DFT results

CsBa2TaW2O8N2 (P4/mmm) by DFT (PBE) -> heat of formation -2.19 eV per atom
Hf₃Ti₂Ga₃ (P6₃/mcm) by DFT (r2SCAN) -> max. atomic moment 0.56 Bohr magnetons, net magnetization 0.14 T, absolute value of the spin polarization at EF 34 %, energy of the lowest non-ferromagnetic order relative to the ferromagnetic state 2 meV per magnetic atom
Ba2VH6 (Fm-3m) by DFT (r2SCAN) -> magnetic moment per atom 0.00 μB per atom
Mg₃MnTe₄ (P4̄m2) by r2SCAN+rVV10 -> max. atomic moment 4.37 Bohr magnetons, net magnetization 0.00 T, energy of the lowest non-ferromagnetic order relative to the ferromagnetic state -53 meV per magnetic atom
MoZnB (Cmcm) by DFT (r2SCAN) -> heat of formation -0.25 eV per atom
Li₃RuO₄ (P4₁22) by DFT (r2SCAN) -> V/N 8.9 Å3/atom [experiment: Li3RuO4 (P2/c): volume = 8.96 Å³/atom (293 K, diffraction)]
HoAl₃ (R3̄m) by DFT (PBE) -> ρ_calc 5.29 g/cm³, formation energy ΔEcp relative to the most competing phases -25 meV per atom, total DOS at the Fermi energy 0.32 per eV per atom [experiment: HoAl3 (cubic, Pm-3m): density = 5.324 g/cm³ (X-ray density)]
Li2CuN (P63/mmc) by r2SCAN+rVV10 -> magnetic moment per atom 0.00 μB per atom
RbCrICl₂ (Pc) by r2SCAN+U -> heat of formation -1.46 eV per atom
Nb₂Ru₃Ge₂ (R3m) by DFT (r2SCAN) -> V/N 15.8 Å3/atom
CuCr₂Se₂SCl (P4₁) by DFT (r2SCAN) -> max. atomic moment 2.86 Bohr magnetons, net magnetization 0.52 T, energy of the lowest non-ferromagnetic order relative to the ferromagnetic state 15 meV per magnetic atom
K₂NaNiF₆ (I4/mmm) by r2SCAN+U -> ρ_calc 3.35 g/cm³, formation energy ΔEcp relative to the most competing phases -26 meV per atom
La₂PdPtBi₂ (R3m) by hybrid DFT (HSE06) -> magnetic moment per atom 0.00 μB per atom
LuBiO (P4/nmm) by hybrid DFT (HSE06) -> heat of formation -2.12 eV per atom
MnGe₂ (I4/mcm) by DFT (PBE) -> ρ_calc 7.49 g/cm³, formation energy ΔEcp relative to the most competing phases 46 meV per atom, cohesive energy of the solid 3.82 eV per atom, total DOS at the Fermi energy 0.54 per eV per atom
RbEuTa2O7 (P4/mmm) by DFT (r2SCAN) -> ρ_calc 7.11 g/cm³, formation energy ΔEcp relative to the most competing phases 54 meV per atom, cohesive energy of the solid 6.54 eV per atom, total DOS at the Fermi energy 0.16 per eV per atom
BaGdAuSe₃ (Cmcm) by DFT (PBE) -> heat of formation -1.53 eV per atom
OsRhAl2 (I4/mmm) by DFT (r2SCAN) -> modulus of rigidity (G) 136 GPa, elastic modulus 341 GPa
PtCuAl (P4/nmm) by DFT (r2SCAN) -> ρ_calc 11.39 g/cm³, cohesive energy of the solid 4.95 eV per atom, total DOS at the Fermi energy 0.316 per eV per atom
CsHo3Te5 (Pnma) by r2SCAN+rVV10 -> heat of formation -1.67 eV per atom
Ag₂Pb₃Se₄ (R3̄m) by hybrid DFT (HSE06) -> calculated Eg (direct) 0.96 eV, bandgap calculated with spin–orbit coupling (SOC) 0.56 eV
PbMnCl₆ (R3̄m) by r2SCAN+rVV10 -> ρ_calc 3.90 g/cm³, formation energy ΔEcp relative to the most competing phases 50 meV per atom, cohesive energy of the solid 3.04 eV per atom
RbFeS₂ (C2) by r2SCAN+rVV10 -> calculated Eg (direct) 1.18 eV
TlI (Cmcm) by r2SCANh -> calculated Eg (direct) 2.98 eV, bandgap calculated with spin–orbit coupling (SOC) 2.48 eV, ρ_calc 6.83 g/cm³, formation energy ΔEcp relative to the most competing phases -174 meV per atom [experiment: band gap = 2.8 eV, density = 7.09 g/cm³ (specific gravity)]
ZIS (I4̄2d) by hybrid DFT (HSE06) -> calculated Eg (direct) 2.45 eV [experiment: ZnIn2S4 (hexagonal, P63mc): band gap = 2.4 eV (powder, UV-vis diffuse reflectance)]
TlGaF₄ (I4/mcm) by r2SCAN+rVV10 -> V/N 14.4 Å3/atom
Pt₆Sb (P4/mmm) by DFT (r2SCAN) -> incompressibility 218 GPa
Li₄Zn₂Si₃ (I4̄) by DFT (r2SCAN) -> V/N 14.5 Å3/atom
YMnZn (P6̄2m) by DFT (r2SCAN) -> V/N 20.6 Å3/atom
K₃V₄F₁₃ (I4/mmm) by r2SCAN+U -> calculated Eg (direct) 0.54 eV
Ni3Zn2Al (P4/mmm) by DFT (r2SCAN) -> ρ_calc 7.94 g/cm³, formation energy ΔEcp relative to the most competing phases 3 meV per atom, cohesive energy of the solid 3.81 eV per atom, total DOS at the Fermi energy 0.45 per eV per atom
lithium fluoroborate (I4₁/a) by the Bethe-Salpeter equation (on r2SCAN's bands) -> lowest singlet exciton binding energy from the Bethe–Salpeter equation 2.288 eV, energy of the first bright exciton relative to the lowest singlet exciton 0.000 meV, total oscillator strength of the lowest bright exciton 1.83 per nm³, oscillator strength f of the lowest-energy bright exciton, maximized over light polarization 2.7 per nm³, energy of the lowest singlet exciton relative to the lowest triplet 219.5 meV